Calculations on Cs2MgC2O6 [R-3m] with DFT-PBEsol (remark: doubtful: it relaxed to a cell whose proportions differ from the given one's by over 8%) yield a bulk modulus K of 26 GPa.
Calculations on Al1 As1 P4 Sb4 [I-4m2] (on the lattice of In4AlP4As) with DFT-HSE06 yield a lowest optical phonon frequency at Γ (imaginary shown as negative) of -100.9 1/cm.
With DFT-PBEsol, we obtain for indium gallium arsenide (In₃Ga₂As₅) [R3m] a lowest optical phonon frequency at Γ (imaginary shown as negative) of 32.80 1/cm, a mean phonon thermal conductivity κ_ph at a temperature of 300 K of 13.84 W/(m·K), a κ_ph(300 K) perpendicular to the c axis of 14.74 W/(m·K) and an isotopically pure lattice thermal conductivity κ_pure at room temperature, averaged over x, y and z of 13.90 W/(m·K).
Calculations on beryllium mercury zinc selenide (Be₃Hg₂ZnSe₆) [P3m1] with MS0 (remark: doubtful: the gap is so narrow that the bands may be inverted) yield a directional harmonic mean hole mass ⟨1/m_h*⟩⁻¹ of 0.235 m₀.
With HSE06+D3, we obtain for Cl3 H1 Hg1 [P-1] an a-axis lattice constant of 4.069 Å, a lattice parameter b of 7.612 Å, a lattice parameter c of 9.314 Å, a density of 3.761 g/cm3, an average nearest-neighbor distance ⟨d_NN⟩ of 1.904 Å and a minimum first-shell coordination distance d_min of Cl of 1.287 Å.
With DFT-HSE06, we obtain for rubidium magnesium cadmium fluoride (Rb₂MgCdF₆) [Fm-3m] a computed E_g^dir of 7.139 eV.
With HSE03, we obtain for lead magnesium selenide (PbMg₅Se₆) [C2/m] a computed E_g^dir of 3.031 eV and a directional harmonic mean hole mass ⟨1/m_h*⟩⁻¹ of 0.607 m₀.
With DFT-HSE06, we obtain for calcium copper sulfide (CaCu₂S₂) [P-3m1] a formation energy per atom of -1.12 eV atom⁻¹.
With DFT-PBEsol, we obtain for barium calcium oxide (BaCa₃O₄) [P6₃/mmc] an electron effective mass m* of 0.77 m₀.
With DD-RSH-CAM, we obtain for MgGeO3 [P21/m] a computed bandgap of 7.64 eV. Measurements on MgGeO3 (Pbca) find an optical gap of 5.68 eV (polycrystal, 295 K, diffuse reflectance).
With DFT-PBEsol, we obtain for Cu2 Ge1 Mg1 Te4 [I-42m] a C44 of 25.98 GPa, a frequency of the highest optical mode at Γ in the computed cell of 258.8 1/cm, a polycrystalline Poisson's ratio ν (Hill average) of 0.332, a polycrystalline longitudinal sound velocity of 3.765 km s⁻¹, a polycrystalline shear wave velocity of 1.889 km s⁻¹ and a Debye characteristic temperature from elastic data of 208.1 K.
With DFT-r2SCAN, we obtain for As1 Co2 Si1 Y1 [I4mm] (on the lattice of YCo2SiP) (remark: without LO-TO splitting) an ω_max(Γ) of 427 1/cm.
Calculations on Au2 Mg1 Mn1 N2 Ni4 [I4/mmm] with HSE12s (remark: not the ground state) yield a net spin moment of 0.60 μ_B/atom.
Calculations on barium zirconium nitride (BaZrN₂) [P4/nmm] with PET-OMat-S (machine-learned potential) yield a formation energy per atom of -1.35 eV atom⁻¹.
Calculations on As1 P1 Rh2 Ti2 [P-4m2] with HSEsol yield a lowest optical phonon frequency at Γ (imaginary shown as negative) of 154.5 1/cm.
With WC, we obtain for SrPbCdO2ICl [Cm] (on the lattice of CaPbCdO2ICl) a computed E_g^dir of 2.975 eV.
With DFT-PBEsol, we obtain for magnesium zinc selenide (MgZn₄Se₅) [R3m] a Debye characteristic temperature from elastic data of 261.2 K.
With LAK, we obtain for sodium lanthanum indium iodide (NaLaIn₂I₆) [R3] a directional harmonic mean hole mass ⟨1/m_h*⟩⁻¹ of 1.385 m₀.
With optB86b-vdW, we obtain for intermetallic FePtNi₁₀ [C2/m] (-2.4% uniaxial strain along [010]) an average DOS within approximately ±0.4 eV of the Fermi level of 1.319 states/eV per atom, a spin polarisation in the vicinity of the Fermi level of -55.75 % and a maximum local spin moment of 2.891 Bohr magnetons.
Calculations on intermetallic ScZnIn [F-43m] with DFT-r2SCAN yield an a-axis lattice constant of 6.343 Å, a density of 5.860 g/cm3 and an average nearest-neighbor distance ⟨d_NN⟩ of 2.747 Å.
Calculations on barium nickel oxide (BaNiO₃) [P6₃mc] with PET-OMat-S (machine-learned potential) yield a cell volume per atom of 13.6 Å³ per atom. When it is measured, the volume is 13.20 Å³/atom (diffraction).
Calculations on gadolinium indium oxide (GdInO₃) [R-3c] with MACE-MPA-0 (machine-learned potential) (remark: without LO-TO splitting) yield an ω_max(Γ) of 609 1/cm. Measurements on GdInO3 (P63cm) find a highest zone-centre phonon of 607 cm⁻¹ (powder, Raman scattering).
With DFT-r2SCAN, we obtain for C2 Ca1 Cd1 N4 [R-3m] (1 + 1 superlattice) a lattice thermal conductivity in the c direction at room temperature of 5.359 W/(m·K).
Calculations on Al1 B1 O4 Zn1 [I-4] (+1.6% biaxial strain in the (001) plane) with vdW-DF3-opt1 yield an elastic strain energy of 2.742 meV/atom and an average in-plane stress (σ_xx + σ_yy)/2 (tensile > 0) of 2.909 GPa.
With DFT (LDA), we obtain for gold indium germanide (AuInGe) [F-43m] a cell volume per atom of 21.1 Å³ per atom.
With DFT (LDA), we obtain for Na2MnSnCl6 [R3] (remark: doubtful: it includes the strain energy of another functional's geometry) a formation energy per atom of -1.40 eV atom⁻¹.
With DFT-PBEsol, we obtain for Al2Se3 [I41md] a formation energy per atom of -0.80 eV atom⁻¹. In experiments on Al2Se3 (phase not stated), the formation enthalpy is -542.7 kJ/mol (298 K).
Calculations on Ge2 Si1 [I-4m2] (+4.5% shear strain between [001] and [110]) with PBEsol on HSE06 bands + SOC yield a hole mobility μ_h at room temperature (averaged over directions) of 4248 cm²/Vs.
With DFT-r2SCAN, we obtain for Be1 P4 Si1 Sn1 Zn1 [I-4] (on the lattice of BeCdSnSiP4) an average nearest-neighbor distance ⟨d_NN⟩ of 2.336 Å and a mean Zn-site bond distance (CN = 4) of 2.398 Å.
Calculations on intermetallic FeCu₂Ga₄ [I4/mmm] (-1% biaxial strain in the (100) plane) with DFT-r2SCAN yield a cell volume per atom of 13.7 Å³ per atom.
With DFT-r2SCAN, we obtain for cesium thallium potassium iodide (CsTlK₂I₄) [P2/m] a lowest optical phonon frequency at Γ (imaginary shown as negative) of 22.22 1/cm.
Calculations on wolframite-type MgMoO₄ [P2/c] (-3.6% biaxial strain in the (001) plane, other dimensions held) with DFT-PBEsol yield a lowest optical phonon frequency at Γ (imaginary shown as negative) of 128.3 1/cm, an orientationally averaged electronic relative permittivity ε_r,∞ of 5.065 and a long-wavelength refractive index n_∞ averaged over polarisation directions of 2.251. Experiment gives unstrained MgMoO4 (C2/m) a refractive index of 1.82 (powder, at 589 nm, least principal value, grain immersion in white light).